Calculated properties

Within rSCAN, cubic CuSe (Fm-3m) is found to have a volume per atom of 16.7 Å³ per atom. Experimentally, CuSe (P63/mmc) has a volume of 19.31 Å³/atom (diffraction).